Simulation summary

Task: estimate the DFT-PBE result for MoZr2HfO8 in No. 25.
Answer: largest spin moment on one atom 1.686 μB

Task: estimate the DFT-r2SCAN result for Fe5La3SiO14 in No. 143.
Answer: largest spin moment on one atom 4.030 μB

Task: estimate the vdW-DF-C09 result for VMg3O4 in No. 221.
Answer: largest spin moment on one atom 2.369 μB

Q: What does PBE+U give for Mn4TlSbO9 in No. 12?
A: The largest spin moment on one atom is 4.010 μB.

Task: estimate the PBEsol+U result for Ni4TiSiO8 in F-43m.
Answer: largest spin moment on one atom 1.666 μB

Task: estimate the DFT-PBEsol result for Fe2RuTiO6 in No. 146.
Answer: largest spin moment on one atom 3.614 μB

Task: estimate the r2SCAN+rVV10 result for SnFe2BaO6 in No. 146.
Answer: largest spin moment on one atom 3.965 μB

Task: estimate the DFT-PBE result for MnRbBr3 in No. 194 (spins ferromagnetic).
Answer: largest spin moment on one atom 4.303 μB
As measured, MnRbBr3 (CsNiCl3 type, P63/mmc) has an ordered moment of 3.6 μB (for Mn, extrapolated to 0 K, neutron diffraction).

Task: estimate the LAK result for WMnSb2 in No. 164.
Answer: largest spin moment on one atom 3.762 μB

Task: estimate the DFT-PBE result for MnPS3 in C2/m.
Answer: largest spin moment on one atom 4.085 μB
In the lab, it shows an ordered moment of 4.43 μB (for Mn, by neutron diffraction).

Task: estimate the PBEsol+U result for VHfO4 in No. 14.
Answer: largest spin moment on one atom 1.011 μB

Task: estimate the DFT-PBE result for V9CoC6 in I4/m.
Answer: largest spin moment on one atom 0.000 μB

Task: estimate the DFT (LDA) result for CuCrS2 in R3m (-1% biaxial strain in the (0001) plane).
Answer: largest spin moment on one atom 2.722 μB
Experiment gives unstrained CuCrS2 (R3m) an ordered moment of 2.37 μB (for Cr, by neutron diffraction).

Q: What does PBE+U give for VCd2O4 in No. 95?
A: The largest spin moment on one atom is 1.020 μB.

Task: estimate the DFT-HSE06 result for VLiSe2 in No. 166.
Answer: largest spin moment on one atom 1.838 μB

Task: estimate the HSEsol result for V3TiO6 in No. 146 (-0.5% biaxial strain in the (0001) plane).
Answer: largest spin moment on one atom 1.749 μB

Q: What does DFT-r2SCAN give for Al2VO4F in No. 145?
A: The largest spin moment on one atom is 1.880 μB.

Q: What does DFT (LDA) give for Bi2Mn2Ba in No. 139 (+3.6% biaxial strain in the (100) plane, other dimensions held)?
A: The largest spin moment on one atom is 3.808 μB.
When Bi2Mn2Ba (I4/mmm) is measured, the ordered moment is 3.83 μB (for Mn, at 4 K, by neutron diffraction, on a single crystal).

Task: estimate the rSCAN result for KNiF3 in P4/mmm (at 1.5 GPa).
Answer: largest spin moment on one atom 1.760 μB
Measurements on KNiF3 (perovskite, Pm-3m) at ambient pressure find an ordered moment of 1.9 μB (for Ni, neutron diffraction).

Task: estimate the DFT-PBE result for TaRuO4 in P21/c.
Answer: largest spin moment on one atom 0.586 μB

Q: What does DFT-r2SCAN give for FeVNiO4 in No. 9?
A: The largest spin moment on one atom is 4.010 μB.

Q: What does DFT-r2SCAN give for Nb4Co3O13 in No. 160?
A: The largest spin moment on one atom is 2.620 μB.

Q: What does DFT-PBEsol give for Sr2RuO2S2 in I4/mmm (remark: doubtful)?
A: The largest spin moment on one atom is 0.896 μB.

Q: What does DFT-r2SCAN give for TiMnO2Br2 in No. 25 (-1% biaxial strain in the (001) plane)?
A: The largest spin moment on one atom is 4.440 μB.